In the lab, unstrained SiC (cubic, F-43m) shows a smallest direct gap of 6.0 eV (300 K). With HSE06, we obtain for 10H-silicon carbide (space group P3m1) (under biaxial strain of +1% in the (10-10) plane) a calculated smallest direct gap of 4.089 eV. With r²SCAN+D3(BJ)-ATM, we obtain for LiTaF6 (space group Fm-3m) a calculated smallest direct gap of 6.949 eV. Calculations on Sn3HgPb2Se6 (space group C2/m) with r²SCAN0 yield a calculated smallest direct gap of 1.421 eV. Experimentally, Na2KSb (Fm-3m) has a band gap of 1.0 eV (cubic, AlCu2Mn type, p-type). Calculations on Na2KSb (space group Fm-3m) with GW (G0W0@PBE) yield a calculated smallest direct gap of 1.534 eV. Calculations on AuAlS2 (space group R-3m) with MN15-L yield a calculated smallest direct gap of 2.724 eV. With CAM-B3LYP, we obtain for BiIn4Sb3 (space group P-43m) a calculated smallest direct gap of 1.690 eV. As measured, Al2O3 (hR10, R-3c) at ambient pressure has a band gap of 8.7 eV (ceramic, >99% purity). With AM05, we obtain for Al2O3 (space group P63/mmc) (at 8 GPa) a calculated smallest direct gap of 4.474 eV. Calculations on Al2In2N3P (space group Cm) (uniaxially strained by +1.5% along [001], zero transverse strain) with HSE03 yield a calculated smallest direct gap of 0.301 eV, an energy relative to the unstrained cell of 2.350 meV/atom and a uniaxial stress, positive in tension of 3.375 GPa. With revTPSS, we obtain for Ga3AlAs3Sb (space group R3m) (remark: doubtful: the gap is so narrow that the bands may be crossed or inverted) a calculated smallest direct gap of 0.074 eV. With LDA, we obtain for In2CsClBr2 (space group I4/mmm) a calculated smallest direct gap of 1.954 eV. With HSE06, we obtain for In2Ga2P3As (space group R3m) a calculated smallest direct gap of 1.319 eV. Experimentally, unstrained CdS (F-43m) has a band gap of 2.5 eV. Calculations on zinc-blende CdS (space group F-43m) (+2% uniaxial strain along [001]) with vdW-DF-cx yield a calculated smallest direct gap of 0.982 eV.